ErSbO4 (#2) / DFT (r2SCAN) / volume: 12.2 Å³/atom
triclinic O$_{21}$S$_{6}$Sb$_{2}$ (P$\bar{1}$) / HSE06+D3 / volume: 13.4 Å³/atom; vs measured: volume = 13.51 Å³/atom (diffraction)
tetragonal BiFS$_{2}$Sr (P4/nmm) / HSE06+D3 / volume: 21.9 Å³/atom; vs measured: volume = 22.98 Å³/atom (300 K, diffraction)
triclinic Fe$_{5}$O$_{16}$P$_{4}$ (P$\bar{1}$) / DFT (r2SCAN) / volume: 12.1 Å³/atom